Within HSE06, Bi2TbO4Br (P4/mmm) (remark: 4f levels left out) is found to have a calculated min. direct gap of 2.84 eV, a calculated E_g^SOC of 2.09 eV and a calculated E_g^dir (with SOC) of 2.68 eV. the indium gallium selenide InGaSe3 (P61) was studied in HSE06, where its calculated min. direct gap equals 2.33 eV and its calculated E_g^SOC equals 2.25 eV. the cesium beryllium chloride Cs3BeCl5 (I4/mcm) was studied in HSE06, where its calculated min. direct gap equals 6.70 eV and its calculated E_g^SOC equals 6.68 eV. niobium dioxide fluoride (Imma) was studied in HSE06, where its calculated min. direct gap equals 3.52 eV and its calculated E_g^SOC equals 3.45 eV. In experiments on NbO2F (alloy, Pm-3m), the band gap is 3.1 eV (diffuse reflectance) and the band gap is 3.2 eV. Within HSE06, BaNd2PdO5 (P4/mbm) (remark: 4f levels left out) is found to have a calculated min. direct gap of 4.17 eV. the rubidium indium iodide Rb5InI6 (C2/m) was studied in HSE06, where its calculated min. direct gap equals 4.12 eV, its calculated E_g^SOC equals 4.02 eV and its calculated E_g^dir (with SOC) equals 4.02 eV. Within HSE06, CaSrB2O5 (Pbca) is found to have a calculated min. direct gap of 6.56 eV and a calculated E_g^SOC of 6.56 eV. the mercury zinc sulfide HgZn3S4 (P-43m) was studied in HSE06, where its calculated min. direct gap equals 2.39 eV, its calculated E_g^SOC equals 2.36 eV and its calculated E_g^dir (with SOC) equals 2.36 eV. NbTa2O7F (Cmmm) was studied in HSE06, where its calculated min. direct gap equals 3.86 eV, its calculated E_g^SOC equals 3.21 eV and its calculated E_g^dir (with SOC) equals 3.85 eV. Within HSE06, C10H10BrO5P (P-1) is found to have a calculated min. direct gap of 3.36 eV and a calculated E_g^SOC of 3.33 eV. TiTcCoSn intermetallic (F-43m) was studied in HSE06, where its calculated min. direct gap equals 0.79 eV. Mg2SiTe4 (Pnma) was studied in HSE06, where its calculated min. direct gap equals 1.61 eV, its calculated E_g^SOC equals 1.47 eV and its calculated E_g^dir (with SOC) equals 1.47 eV. AcBiCr2O6 (R3) was studied in HSE06, where its calculated min. direct gap equals 3.84 eV and its calculated E_g^SOC equals 3.35 eV. Within HSE06, LaYS2F2 (P4mm) is found to have a calculated min. direct gap of 2.26 eV and a calculated E_g^SOC of 2.21 eV. Cs2CuI2Cl4 (I4/mmm) was studied in HSE06, where its calculated min. direct gap equals 1.96 eV and its calculated E_g^SOC equals 1.80 eV. CrKP2Se5S2 (C2) was studied in HSE06, where its calculated min. direct gap equals 2.60 eV.